## Be4Se3S [P-43m], -3% biaxial strain in the (111) plane
HSE06@PBE results
calculated lowest direct bandgap: 3.182 eV

## MgZn3O4 [I-42m]
GW (G0W0 from PBE) results
calculated lowest direct bandgap: 2.677 eV
experiment: MgZn3O4 (alloy, P63mc): band gap 3.83 eV (film, optical absorption)

## GeSi2 [P-3m1]
PBEsol results
calculated lowest direct bandgap: 1.158 eV

## Al$_{5}$InTe$_{3}$Se$_{3}$, two-dimensional (2D) nanosheet, +4% in-plane biaxial strain
HSE06@PBE results
calculated lowest direct bandgap: 1.961 eV

## 4H-SnS2 [P63mc]
PBE+D3(BJ) results
calculated lowest direct bandgap: 1.387 eV
experiment: SnS2 (CdI2 type (C6), P-3m1): smallest direct gap 2.88 eV (direct transition, optical absorption)

## HfSn$_{3}$S$_{8}$ [#12], under biaxial strain of +1.5% in the (100) plane
TPSS results
calculated lowest direct bandgap: 0.964 eV

## CdZn$_{3}$S$_{2}$Se$_{2}$ [#156]
GW (G0W0 from PBE) results
calculated lowest direct bandgap: 1.498 eV

## cubic Rb$_{2}$SiF$_{6}$ [#225], [001] axis strained by +1%, remaining dimensions unchanged
PBEsol results
calculated lowest direct bandgap: 7.190 eV

## Mg$_{2}$SSe [#115], ε_[001] = +0.8%, uniaxial
PBE results
calculated lowest direct bandgap: 2.834 eV

## WMoTe4 [P-6m2], at 4 GPa
GW (G0W0 from PBE) results
calculated lowest direct bandgap: 1.204 eV

## Sb$_{2}$SeTe$_{2}$, two-dimensional (2D) nanosheet
PBE+D3(BJ) results
calculated lowest direct bandgap: 0.881 eV

## PbZrO$_{3}$ [#99], +1.5% (001) biaxial strain, out-of-plane dimension fixed
HSE06@PBE results
calculated lowest direct bandgap: 3.631 eV

## AlNO$_{4}$ [#152]
PBEsol results
calculated lowest direct bandgap: 5.670 eV

## Al$_{2}$PAs [#31]
HSE06 results
calculated lowest direct bandgap: 2.095 eV

## SnSi$_{2}$Ge$_{3}$ [#44]
HSE06 results
calculated lowest direct bandgap: 1.010 eV

## alpha-quartz SiO2 [P3221], at 16 GPa
PBE results
calculated lowest direct bandgap: 6.707 eV
experiment: SiO2 (P42/mnm) at ambient pressure: optical gap 8.75 eV (single crystal, 290 K, optical absorption threshold)

## Sn$_{2}$GeSi$_{7}$ [#8], under biaxial strain of +1% in the (010) plane
GLLB-SC results
calculated lowest direct bandgap: 0.790 eV

## MgZn$_{3}$Te$_{4}$ [#8]
HSE06@PBE results
calculated lowest direct bandgap: 1.970 eV
experiment: MgZn3Te4 (alloy, F-43m): band gap 2.4 eV (UV-vis-NIR transmittance)

## WMoO$_{6}$ [#103], under biaxial strain of -1.6% in the (001) plane
PBEsol results
calculated lowest direct bandgap: 0.948 eV

## Sr$_{2}$H$_{2}$ClBr [#99]
HSE06 results
calculated lowest direct bandgap: 4.973 eV

## Cs$_{2}$HfS$_{3}$ [#11], ε_[001] = -0.75%, uniaxial
HSE06@PBE results
calculated lowest direct bandgap: 2.545 eV

## hexagonal CdTe
PBE0 results
calculated lowest direct bandgap: 1.962 eV
experiment: CdTe (P63mc): band gap 1.47 eV (film, UV-Vis absorption)

## In$_{3}$GaO$_{6}$ [#146], under biaxial strain of -1.2% in the (0001) plane
r²SCAN+D3(BJ) results
calculated lowest direct bandgap: 2.258 eV

## wurtzite MgS [P63mc], +1.6% biaxial strain in the (0001) plane, other dimensions held
PBE0@PBE results
calculated lowest direct bandgap: 4.964 eV

## Pb2ZrTiO6 [P4/mmm]
PBEsol results
calculated lowest direct bandgap: 1.634 eV

## PbZn$_{5}$S$_{6}$ [#156]
PBE0@PBE results
calculated lowest direct bandgap: 2.597 eV

## Ga₄TeSeS₂ [P3m1], under biaxial strain of -1.2% in the (0001) plane
PBEsol0 results
calculated lowest direct bandgap: 1.647 eV

## MgI2, sheet
PBE+D3(BJ) results
calculated lowest direct bandgap: 4.296 eV

## anatase HfO2 [I41/amd]
TASK results
calculated lowest direct bandgap: 6.072 eV
experiment: HfO2 (monoclinic, P21/c): smallest direct gap 5.61 eV (powder, 300 K, diffuse reflectance)

## AlSb
GW (G0W0 from PBEsol) results
calculated lowest direct bandgap: 2.184 eV
experiment: smallest direct gap 2.3 eV (zincblende, 295 K, critical point E0, electroreflectance)

## tetragonal SrZrO3 [I4/mcm]
PBEsol results
calculated lowest direct bandgap: 3.747 eV

## rock-salt NaF
GW (G0W0 from PBE) results
calculated lowest direct bandgap: 10.37 eV
experiment: band gap 11.6 eV (NaCl structure)